1. GeHf2O8Sn [P2/m]: hybrid DFT (HSE06) theoretical E_gap 3.7 eV
2. CdMgSSe [P3m1], uniaxial strain ∥ [1-100]: +1.5%: DFT (r2SCAN) theoretical min. direct gap 1.649 eV
3. FeGa2Te4 [P-42m]: DFT (PBEsol) mean atomic volume 29 Å³/atom
4. V2Ni [Fm-3m], at 12 GPa: DFT (LDA) electronic DOS in a window of about ±0.2 eV centered on the Fermi energy 1.608 states/eV per atom, average electron speed at the Fermi level 2.756 10⁵ m/s
5. βII-Li3O4V: HSEsol theoretical min. direct gap 5.636 eV [experimental value: optical gap = 3.87 eV (single crystal, UV-visible transmission edge)]
6. In7AlP6Sb2 [Pm]: PET-OMat-S (machine-learned potential) mean atomic volume 28 Å³/atom
7. MoNb2O8V [Pm]: revTPSS magnetization M 0.2 μB per atom
8. S5Se3W4 [Cm]: PBE+D3(BJ) mean atomic volume 18 Å³/atom
9. Mo3NbS6Se2 [Pm]: optB86b-vdW (remark: doubtful: it includes the strain energy of another functional's geometry) formation energy per atom -1.0 eV/atom
10. η-CCo2W4: DFT (PBE) lattice parameter along the a axis 11.30 angstrom [experimental value: a = 11.21 Å]
11. N2VZr [R-3m], P = 4 GPa: DFT (r2SCAN) mean atomic volume 10 Å³/atom
12. H4MgO4Zn [P2/m], +2.4% equibiaxial strain in (100), other strain components zero: PBE+D3(BJ) (remark: doubtful) longest center-to-vertex distance in the H coordination polyhedron 0.974 angstrom